Within r²SCAN, HfTi2Fe [Immm] (remark: without LO-TO splitting) is found to have a highest-frequency Γ mode without LO–TO splitting of 259 cm-1.
Al2C3N6 [R-3c] was studied in GGA-PBEsol (remark: without LO-TO splitting), where its highest-frequency Γ mode without LO–TO splitting equals 2280 cm-1.
Within GGA-PBEsol, CaO3 [Aea2] (+1.5% biaxial strain in the (001) plane) (remark: without LO-TO splitting) is found to have a highest-frequency Γ mode without LO–TO splitting of 926 cm-1.
Mg2SnSiN4 [I-42m] (at 8 GPa) was studied in GGA-PBEsol (remark: without LO-TO splitting), where its highest-frequency Γ mode without LO–TO splitting equals 821 cm-1.
Within r²SCAN, MgSiO3 post-perovskite [Cmcm] (+3.38% shear strain between [010] and [100]) (remark: without LO-TO splitting) is found to have a highest-frequency Γ mode without LO–TO splitting of 831 cm-1. Measurements on unstrained MgSiO3 (R-3) find a highest zone-centre phonon of 802 cm⁻¹ (powder, 293 K, Raman spectroscopy).
ZnCuSb2 [Amm2] was studied in GGA-PBEsol (remark: without LO-TO splitting), where its highest-frequency Γ mode without LO–TO splitting equals 222 cm-1.
Within GGA-PBEsol, Mg2ScZrAu2In2 [P-4m2] (remark: without LO-TO splitting) is found to have a highest-frequency Γ mode without LO–TO splitting of 252 cm-1.
C4O6 [P21/c] (pressure: 8 GPa) was studied in rVV10 (remark: without LO-TO splitting), where its highest-frequency Γ mode without LO–TO splitting equals 1854 cm-1.